Computed values

Al<sub>2</sub>SbAs (space group No. 115), P at the As position, substitution level 1/8 by HSE06@PBE => theoretical widest gap near the Fermi level 1.310 eV, theoretical gap between filled and empty levels 1.310 eV
Si<sub>4</sub>GeC (space group No. 6), Sb at the Si position (site 7 of 8), substitution level 1/24 by PBE (remark: doubtful: it includes the strain energy of another functional's geometry) => substitution energy -0.06 eV
(1 1 1)-oriented Rh<sub>3</sub>Hf surface (space group No. 221), t<sub>film</sub> = 4.5 Å by PBEsol => density of states within about 0.2 eV of the Fermi level 1.141 states/eV per atom
(11-20)-oriented Hg<sub>5</sub>SSe<sub>4</sub> surface (space group No. 160), t<sub>film</sub> = 6.5 Å by LDA => electron affinity 4.84 eV
Lu<sub>2</sub>RbCsSe<sub>4</sub> (space group No. 12) by PET-OMat-S (machine-learned potential) => formation energy -1.69 eV per atom
WO3 (space group P-421m), N substituting for O (next to 1 W), 4.17% N by mBJ => net spin moment of the cell 1 μB, largest spin moment on one atom 0.632 μB
(11-20)-oriented Y<sub>3</sub>Si<sub>2</sub>I surface (space group No. 164), t<sub>film</sub> = 8.3 Å by PBEsol => mean distance to the nearest neighbour 2.804 Å, distance between the film's outermost nuclei 6.404 Å, shortest distance between two atoms 2.673 Å
(0 1 0)-oriented NiPtCo surface (space group No. 44), t<sub>film</sub> = 3.6 Å by PBE => spin polarisation near the Fermi level -76.92 %, largest spin moment on one atom 2.063 μB
(10-10)-oriented wurtzite GeC surface (space group No. 186), 14.0 Å thick hydrogen-passivated film by PBE+D3(BJ) => electron affinity 1.83 eV
InGaSe2 (space group P3m1), sheet, 2 layers by PBE+D3 => electron affinity 4.64 eV
ZrTiGe2 (space group Amm2), (010) surface, 7.7 Å film by PBE => mean distance to the nearest neighbour 2.697 Å, distance between the film's outermost nuclei 6.139 Å, shortest distance between two atoms 2.643 Å
(0 1 0)-oriented AlIn<sub>4</sub>As<sub>5</sub> surface (space group No. 8), t<sub>film</sub> = 6.5 Å by PBE => theoretical smallest direct gap 0.785 eV
Pt2GeSi (space group Pmn21) by PBE (remark: doubtful: it includes the strain energy of another functional's geometry) => formation energy -0.56 eV per atom
ZnMgCd<sub>2</sub>S<sub>3</sub>Te (space group No. 6) by PBEsol => longitudinal speed of sound in a polycrystal 4.233 km/s, transverse speed of sound in a polycrystal 2.011 km/s, elastic Debye temperature 230.6 K
(0 0 1)-oriented rock salt LiBr surface, t<sub>film</sub> = 10.8 Å by HSE06@PBE => theoretical band gap 6.06 eV; vs lab value: bulk LiBr (NaCl structure, Fm-3m): band gap = 7.95 eV
Mo<sub>2</sub>WNbSe<sub>8</sub> (space group No. 25), neutral Mo monovacancy (site 1 of 2), 24-atom supercell, referenced to the pure elements by vdW-DF (remark: doubtful: it includes the strain energy of another functional's geometry) => formation energy 4.31 eV
W<sub>6</sub>C<sub>5</sub> (space group No. 12) by LDA => density of states within about 0.4 eV of the Fermi level 0.339 states/eV per atom
PtIn<sub>6</sub>Ge<sub>2</sub>O<sub>9</sub> (space group No. 225), neutral Ge antisite on the In site, supercell size: 36 atoms by PBE => mean outward shift of the defect site's first shell of neighbours -0.074 Å, largest shift of a host atom 0.312 Å
(1 0 0)-oriented InScN<sub>2</sub> surface (space group No. 12), t<sub>film</sub> = 20.4 Å by PBE => ionization energy 4.11 eV
GaAl2PAs2 (space group P3m1), neutral Ga vacancy, 24-atom cell, from the pure elements by PBEsol (remark: doubtful) => formation energy 3.50 eV
AlInN<sub>2</sub> (space group No. 156), Sc at the In position, substitution level 1/9 by PET-OMAD-S+D3(BJ) (machine-learned potential) => substitution energy -3.60 eV
Ir3Ge7-type Mo<sub>3</sub>Sb<sub>7</sub> by LDA (remark: doubtful) => density of states within about 0.4 eV of the Fermi level 0.723 states/eV per atom
(1 0 0)-oriented BiFeI surface (space group No. 31), t<sub>film</sub> = 9.3 Å by PBE => work function 4.17 eV
Sb<sub>4</sub>SSe<sub>3</sub>Te<sub>2</sub> (space group No. 8), 2D sheet, N = 2 layers by LDA (remark: doubtful) => electron affinity 5.48 eV
SrCaZr2O6 (space group I-42m) by PBE => electron effective mass 0.90 electron masses
NiCo<sub>2</sub>Fe<sub>3</sub> (space group No. 65), neutral Fe antisite on the Co site, supercell size: 24 atoms by PBE => mean outward shift of the defect site's first shell of neighbours 0.002 Å, largest shift of a host atom 0.014 Å
Al<sub>3</sub>In<sub>2</sub>P<sub>5</sub> (space group No. 44) by HSE06@PBE => theoretical smallest direct gap 2.356 eV
Cr<sub>2</sub>S<sub>3</sub> (space group No. 148), neutral Cr monovacancy (site 3 of 3), supercell size: 30 atoms by PBE0 (remark: doubtful: the moment doesn't fit the electron count, so bands are partly filled on this k-mesh) => theoretical widest gap near the Fermi level 0.869 eV, theoretical gap between filled and empty levels 0.000 eV, net spin moment of the cell 0.500 μB, largest spin moment on one atom 2.883 μB; vs lab value: undoped Cr2S3 (R-3): band gap = 0.98 eV (powder, UV-Vis absorption)
Al<sub>2</sub>GaInN<sub>4</sub> (space group No. 82), neutral Ga antisite on the In site, supercell size: 32 atoms by LAK => theoretical widest gap near the Fermi level 2.820 eV, theoretical gap between filled and empty levels 2.820 eV
FeSe (space group No. 129), 2D sheet, 1 monolayer by LDA (remark: doubtful) => work function 4.59 eV; vs lab value: FeSe (P4/nmm): work function = 5.05 eV (on the (001) face, by laser photoemission, on a cleaved crystal)
ZrTe<sub>2</sub> (space group No. 164), 2D sheet, 1 monolayer by PET-MAD-S 1.6 (machine-learned potential) (remark: doubtful: it includes the strain energy of another functional's geometry) => formation energy -1.04 eV per atom
(1 1 1)-oriented vacancy-ordered double perovskite SnCs<sub>2</sub>Cl<sub>6</sub> surface, t<sub>film</sub> = 12.4 Å by PBE => surface energy 0.06 J/m²